First-principles data

Formula	Space group	System	Functional	Remark	Cell volume per atom [Å3/atom]	lab value
In2GaP3	P3m1	-	DFT (LDA)	-	23.1	-
ScGaWO6	P-31c	-	DFT (r2SCAN)	-	10.8	-
Y3ZnAl2	P4/mmm	-	PET-MAD-S 1.6 (machine-learned potential)	-	23.2	-
Al4AsSb3	Pmm2	-	PET-OMat-S (machine-learned potential)	-	28.4	-
Ga3AlBP5	R3m	-2.25% uniaxial strain parallel to [11-20]	hybrid DFT (HSE06)	-	18.4	-
RuRhGaGe	F-43m	-	MACE-MPA-0 (machine-learned potential)	-	13.9	-
B2NP	R3m	under biaxial strain of +0.75% in the (0001) plane	GFN1-xTB (tight binding)	-	9.0	-
Ca3Sn2Cu2As4	P-3m1	-	PET-OMAD-S (machine-learned potential)	-	22.7	-
LaGe5	Immm	-	DFT (r2SCAN)	-	21.2	-
Y2Ga2Al3As7	R3m	-	r²SCANh	-	25.5	-
Ba2ZrTiO6	Fm-3m	+1.5% uniaxial strain parallel to [111]	optB88-vdW	-	14.2	-
orthorhombic germanium monosulfide	Pnma	-	DFT (LDA)	doubtful: it relaxed to a cell whose proportions differ from the given one's by over 8%	19.1	volume = 20.48 Å³/atom (diffraction)
Ir2Zn3	P-3m1	-	optB88-vdW	-	16.2	-
InGa3P2Sb2	Pm	-1.5% uniaxial strain parallel to [100]	DFT (r2SCAN)	-	25.4	-
CsNaLi2Se2	P4mm	-	mBEEF	-	26.7	-
MnFeCo2Ni8	Fmm2	-	DFT (r2SCAN)	-	10.9	-